Simulation summary

With Stillinger-Weber (force field), we obtain for Cd4HgS5 (R3m, rhombohedral) a lowest zone-centre optic mode frequency (negative when imaginary) of 44.42 cm-1.

Calculations on CrMoN2 (P4/mmm, tetragonal) with AM05 yield a near-Fermi-level density of states (DOS, window half-width ≈ 0.2 eV) of 0.734 states/eV per atom, an average band velocity magnitude at EF of 3.812 10⁵ m/s, a degree of spin polarisation around EF of 13.61 % and a largest atomic spin magnetic moment of 2.208 μ_B.

With PBEsol, we obtain for YTi4Cu3O12 (Im-3, cubic) (+1.6% uniaxial strain along [111], other dimensions held) a near-Fermi-level density of states (DOS, window half-width ≈ 0.4 eV) of 0.345 states/eV per atom and a largest atomic spin magnetic moment of 0.001 μ_B.

Calculations on Ta2VN3 (P-6, hexagonal) with PBEsol yield an a of 5.084 angstrom, a lattice parameter c of 2.819 angstrom, a mass density of 11.97 g/cm³ and an average distance from each atom to its closest neighbor of 2.046 angstrom.

Calculations on Hf3NbO8 (P-4m2, tetragonal) with MACE-MPA-0 (machine-learned potential) yield a lowest zone-centre optic mode frequency (negative when imaginary) of -39.93 cm-1.

With r²SCAN+D3(BJ), we obtain for CsCl-type CsI (Pm-3m) a compression modulus of 13 GPa. Measurements on it find a bulk modulus of 12.6 GPa (295 K, average of room-temperature measurements in Landolt-Börnstein).

With PBEsol, we obtain for AlInGa2O6 (P-3m1, trigonal) (-1.5% biaxial strain in the (10-10) plane) (remark: doubtful: it includes the strain energy of another functional's geometry) an energy relative to the unstrained structure of 0.418 meV/atom.

Calculations on TaVSe5 (I4mm, tetragonal) (at 2 GPa) with PBEsol yield an a of 6.561 angstrom, a lattice parameter c of 11.23 angstrom, a mass density of 4.304 g/cm³, an average distance from each atom to its closest neighbor of 2.301 angstrom, a min. Ta–1NN distance of 2.330 angstrom and a longest Ta–X distance (X = first-shell neighbor) of 2.432 angstrom.

With HSE06@PBE, we obtain for CsTlF3 (Fm-3m, cubic) (+1.6% biaxial strain in the (110) plane) a theoretical energy band gap of 3.38 eV.

Calculations on Zr4In2CN (P-3m1, trigonal) (on the lattice of Ti4In2CN) with PBEsol yield an average distance from each atom to its closest neighbor of 2.338 angstrom and an average distance from the Zr site to its 3 nearest neighbors of 2.161 angstrom.

Calculations on CrSi2 (I4/mmm, tetragonal) with PBEsol yield a compression modulus of 210 GPa. When CrSi2 (P6222) is measured, the bulk modulus is 172 GPa (single crystal).

With HSE06@PBE, we obtain for SnGeSi2O8 (P1) (-3% biaxial strain in the (001) plane) a theoretical energy band gap of 5.06 eV.

With PBE, we obtain for Ga5Sc3N8 (P3m1, trigonal) a Debye temperature (elastic) of 526.4 K.

With PBEsol, we obtain for NbW3Mo2 (Amm2, orthorhombic) (+0.75% uniaxial strain along [010]) a near-Fermi-level density of states (DOS, window half-width ≈ 0.2 eV) of 0.446 states/eV per atom, an energy relative to the unstrained structure of 0.850 meV/atom and a tension-positive uniaxial stress of 2.482 GPa.

With r2SCAN, we obtain for GaN a CBM effective mass of 0.18 mₑ. In the lab, it shows an electron mass of 0.22 m_e (300 K, experimental literature value).

With GW (G0W0@PBEsol), we obtain for monoclinic HfO2 (P2_1/c, monoclinic) a theoretical energy band gap of 5.65 eV. Experimentally, HfO2 (P21/c) has a band gap of 5.7 eV (monoclinic).

With PBEsol, we obtain for TiRu3O8 (P2/m, monoclinic) (-3% biaxial strain in the (001) plane) a longest O–X distance (X = first-shell neighbor) of 1.979 angstrom and an out-of-plane strain normal to (001) of 4.478 %.

Calculations on LaYAl2O6 (Imm2) (-4.5% uniaxial strain along [001]) with PBE yield a theoretical lowest direct bandgap of 4.335 eV.

With PBEsol, we obtain for AlW3Mo4 (P2, monoclinic) (+1.2% shear strain between [010] and [100]) a near-Fermi-level density of states (DOS, window half-width ≈ 0.2 eV) of 0.555 states/eV per atom, an energy relative to the unstrained structure of 0.737 meV/atom and a shear stress of 1.291 GPa.

With PBE, we obtain for K2Te (Fm-3m) (at 1 GPa) a mean atomic volume of 43.8 Å^3/atom. In the lab, K2Te (Fm-3m) at ambient pressure shows a volume of 45.15 Å³/atom (diffraction).

Calculations on PtSn4-type IrSn4 (-1.5% biaxial strain in the (001) plane) with r2SCAN yield a mean atomic volume of 22.9 Å^3/atom. When unstrained IrSn4 (I41/acd) is measured, the volume is 22.66 Å³/atom (diffraction).

With PBE, we obtain for ZrSi2O6 (C222, orthorhombic) a mass density of 2.574 g/cm³, an average distance from each atom to its closest neighbor of 1.667 angstrom, an a of 5.211 angstrom, a length of lattice vector b of 9.974 angstrom, a lattice parameter c of 6.042 angstrom and an average distance from the Zr site to its 4 nearest neighbors of 1.960 angstrom.

With SevenNet-0 (machine-learned potential), we obtain for Ta2CO (P-6m2, hexagonal) a mean atomic volume of 11.3 Å^3/atom.

Calculations on KSrVO4 (Pnma, orthorhombic) (+1.5% biaxial strain in the (100) plane) with rSCAN yield a theoretical energy band gap of 4.09 eV.

Calculations on Hg2ZnTe3 (C2) (+1% uniaxial strain along [001]) with PBE0@PBE yield a theoretical energy band gap of 1.39 eV.

Calculations on Ta2Mo3Co3 (Amm2, orthorhombic) with PBE yield a mean atomic volume of 14.6 Å^3/atom.

Calculations on Mg2Cd2SeTe3 (C2, monoclinic) with r2SCAN yield a mean atomic volume of 32.6 Å^3/atom.

Calculations on Na2TaNbO6 (Pmm2, orthorhombic) with HSE06@PBE yield a theoretical lowest direct bandgap of 4.032 eV.

Calculations on Cs2LiBiBr6 (Fm-3m, cubic) with GLLB-SC yield a hole effective mass (harmonic mean over directions) of 1.559 mₑ.

With SevenNet-l3i5+D3(BJ) (machine-learned potential), we obtain for Al2PSb (R3m) (at 4 GPa) a mean atomic volume of 23.0 Å^3/atom.

Calculations on NaLi2F3 (P2/m) (+1% biaxial strain in the (010) plane, other dimensions held) with PET-MAD-S 1.6 (machine-learned potential) yield an energy relative to the unstrained structure of 0.852 meV/atom and an average of the two in-plane principal stresses (tension taken as positive) of 1.425 GPa.

Calculations on CdFe2O4 (I4_1/amd, tetragonal) (-2% biaxial strain in the (001) plane) with PBEsol yield a magnetization M of 0.00 μB per atom.